Calculated properties

We ran DFT-PBE on a neutral N vacancy (site 3 of 3) in TaNb4N5 (P-6m2) (40-atom cell) and found that its mean outward shift of the defect site's first shell of neighbours is 0.016 Å and its largest shift of a host atom is 0.021 Å.
We ran vdW-DF-C09 on a Sb$_{Mo}$ center (site 3 of 3) in WMo$_{3}$S$_{7}$Te (P3m1, trigonal) (1 out of 9) (remark: doubtful: it includes the strain energy of another functional's geometry) and found that its substitution energy is 4.42 eV.
We ran DFT-r2SCAN on Hg substituting for Al (next to 6 Al, 2 Cu and 4 Mo) in Mo2CuAl5 (P4/mmm) (20% Hg) (remark: doubtful) and found that its density of states within about 0.4 eV of the Fermi level is 0.401 states/eV per atom.
We ran DFT-PBE on ScGaMgO$_{4}$(11$\bar{2}$0) surface (R3m, rhombohedral) (6.7 Å slab) and found that its surface energy is 1.08 J/m².
We ran DFT-PBE on Ag substituting for Au (site 2 of 3) in Pt6Au5Zn (P-6m2) (20% Ag) and found that its density of states within about 0.4 eV of the Fermi level is 0.493 states/eV per atom.
When Pb$_{5}$S$_{4}$Se(11$\bar{2}$0) surface (R$\bar{3}$m, rhombohedral) (6.3 Å slab) is calculated with DFT-PBE, the calculated band gap is 0.00 eV.
We ran DFT (LDA) on Zn$_{2}$SnGeP$_{4}$ (I$\bar{4}$, tetragonal) and found that its volume is 20.7 Å³ per atom.
When a nanosheet of TiS$_{2}$ (P$\bar{3}$m1, trigonal) (thickness 1 layer) is calculated with rVV10 (remark: doubtful), the density of states within about 0.2 eV of the Fermi level is 0.148 states/eV per atom.
We ran DFT-PBEsol on a (111) film of LuGa3 (about 10 Å thick, with Al for the outermost Ga) (remark: doubtful) and found that its density of states within about 0.2 eV of the Fermi level is 0.420 states/eV per atom.
We ran PW91 on the (11-20) surface of AlBN2 (R3m) (5.7 Å film) and found that its electron affinity is 2.63 eV.
In experiments on Nb3As (P42/n), the volume is 17.22 Å³/atom (diffraction). We ran PET-OMAD-S (machine-learned potential) on Nb$_{3}$As (Pm$\bar{3}$n, cubic) and found that its volume is 16.5 Å³ per atom.
We ran DFT-PBEsol on P substituting for Ge in zinc-blende GeC (F-43m) (1 in 16) (remark: doubtful) and found that its net spin moment of the cell is 0.304 μB and its largest spin moment on one atom is 0.005 μB.
We ran DFT (LDA) on a neutral V$_{P}$ center (site 1 of 4) in Al$_{5}$P$_{4}$As (R3m, rhombohedral) (relative to the pure elements, supercell of 30 atoms) and found that its defect formation energy is 4.21 eV.
We ran DFT-PBE on a N$_{O}$ center in rutile-type RuO$_{2}$ (1 out of 16) (remark: doubtful: it includes the strain energy of another functional's geometry) and found that its substitution energy is 2.26 eV.
We ran DFT-PBEsol on a neutral Mn vacancy in BaSrMn2O6 (P63/mmc) (40-atom cell) (remark: not the ground state) and found that its net spin moment of the cell is 17 μB and its largest spin moment on one atom is 2.117 μB.
We ran DFT-r2SCAN on Mo substituting for W (site 1 of 4) in W4SeTe7 (Pm) (1 in 8) (remark: doubtful: it includes the strain energy of another functional's geometry) and found that its substitution energy is -0.65 eV.
When a neutral H$_{i}$ center in SiSn (P1, triclinic) (Si-rich limit, 32-atom supercell) is calculated with PET-MAD-S 1.6 (machine-learned potential), the defect formation energy is 1.17 eV.
We ran PBE+D3 on Ge substituting for In (site 2 of 3) in a sheet of In5GaS6 (1 in 15) (remark: doubtful: it includes the strain energy of another functional's geometry) and found that its substitution energy is 1.38 eV.
We ran LAK on HfSi$_{3}$O$_{8}$ (Immm, orthorhombic) (remark: doubtful: it includes the strain energy of another functional's geometry) and found that its energy of formation is -2.94 eV per atom.
When a neutral V$_{Nb}$ center in A15 Nb$_{3}$Ge (periodic cell with 32 atoms) is calculated with DFT-PBEsol (remark: doubtful), the density of states within about 0.4 eV of the Fermi level is 0.922 states/eV per atom.
When Ga$_{2}$Al$_{2}$As$_{3}$Sb(11$\bar{2}$0) surface (R3m, rhombohedral) (4.2 Å slab) is calculated with DFT-PBE, the surface energy is 0.43 J/m².
When a Sb$_{S}$ center (6-fold site) in AgScS$_{2}$ (R3m, rhombohedral) (1 out of 14) is calculated with DFT-PBE (remark: doubtful: the moment doesn't fit the electron count, so bands are partly filled on this k-mesh), the calculated widest gap near the Fermi level is 0.784 eV and the calculated gap between filled and empty levels is 0.000 eV.
When the (11-20) surface of Pb2SnS2Se (P3m1) (4.3 Å film) is calculated with HSE06@PBE, the calculated smallest direct gap is 2.161 eV.
We ran DFT (LDA) on Sn$_{2}$SSe (Pmn2$_{1}$, orthorhombic) and found that its calculated widest gap near the Fermi level is 0.587 eV and its calculated gap between filled and empty levels is 0.587 eV.
When bulk Si3N4 (amorphous) is measured, the band gap is 5.0 eV (stoichiometric). We ran DFT-PBEsol on the (0001) surface of β-Si3N4 (P63/m) (4.4 Å film) and found that its calculated band gap is 1.23 eV.
As measured, WO3 (P4/nmm) has a volume of 13.83 Å³/atom (diffraction). When α-WO$_{3}$ (P4/nmm, tetragonal) is calculated with DFT-PBE, the volume is 14.3 Å³ per atom.
We ran DFT-r2SCAN on AlInGaAs$_{3}$ (Cc, monoclinic) and found that its energy of formation is -0.48 eV per atom.
When a sheet of WMoS4 (Pmmn) (2 layers) is calculated with PBE+D3(BJ), the electron affinity is 4.14 eV.
When TiMoN$_{2}$ (P$\bar{6}$m2, hexagonal) is calculated with PET-OMAD-S (machine-learned potential), the lowest optical phonon at the zone centre (negative if imaginary) is 203.9 cm⁻¹.
We ran DFT-PBE on K$_{3}$P(10$\bar{1}$0) surface (P6$_{3}$/mmc, hexagonal) (9.9 Å slab) and found that its work function is 1.97 eV.
We ran DFT (LDA) on RbKRe4As4 (C2/m) and found that its lattice constant a is 15.10 Å, its lattice constant b is 3.952 Å, its lattice constant c is 7.296 Å, its density is 9.123 g/cm³, its mean distance to the nearest neighbour is 2.654 Å and its β of the conventional cell is 102.1 °.
When InB$_{2}$P$_{2}$As (I$\bar{4}$m2, tetragonal) is calculated with DFT-PBEsol, the density of states within about 0.4 eV of the Fermi level is 0.071 states/eV per atom.